Formula	Space group	System	experiment	Theory	Remark	Result
LuOBr	P4/nmm, no. 129	on the lattice of NdOBr	-	LAK	-	calculated band-gap energy 4.19 eV
LaAgO3	Pm-3m, no. 221	-	-	DFT-PBE	doubtful: it includes the strain energy of another functional's geometry	E − E(R-3c) 186.0 meV atom⁻¹
HfSn3S7Se	Pm	+1% uniaxial strain along [100]	-	optB88-vdW	-	ΔE vs. the undeformed cell 0.628 meV atom⁻¹; uniaxial stress σ (positive in tension) 0.880 GPa
LaBiTe3	Cmcm, no. 63	-	-	MACE-MPA-0 (machine-learned potential)	-	ΔH_f -0.80 eV per atom
AlN	P63/mmc, no. 194	at 2 GPa	AlN (adamantine, P63mc) at ambient pressure: band gap = 6.2 eV (300 K)	DFT-r2SCAN	-	calculated band-gap energy 2.33 eV
body-centered cubic Ni	-	at 4.5 GPa	Ni (bcc, Im-3m): saturation moment per atom = 0.52 μB (film under 3.5 nm thick on GaAs(001))	DFT (LDA)	-	magnetic moment 0.43 μB/atom
HfZrGeO6	P3m1	-	-	MACE-MPA-0 (machine-learned potential)	-	lowest ω_opt(Γ) (< 0 if imaginary) -108.7 cm⁻¹
InGaAlAs3	Cm	+0.5% uniaxial strain along [001]	-	DFT-PBEsol	-	calculated band-gap energy 0.49 eV
Tl2CO	P3m1	-	-	SevenNet-l3i5 (machine-learned potential)	without LO-TO splitting	top zone-centre optical mode 451 cm⁻¹
Mg3Sb2	P-3m1	-	volume = 26.18 Å³/atom (diffraction)	DFT-r2SCAN	-	average volume per atom 26.2 Å^3/atom
Ga2B2N3Sb	Pmm2, no. 25	-	-	rev-vdW-DF2	-	calculated band-gap energy 0.00 eV
As2O5	Fdd2, no. 43	+2.4% biaxial strain in the (100) plane	-	DFT-PBEsol	doubtful	harmonic average of the effective mass of holes over crystal directions 6.668 m0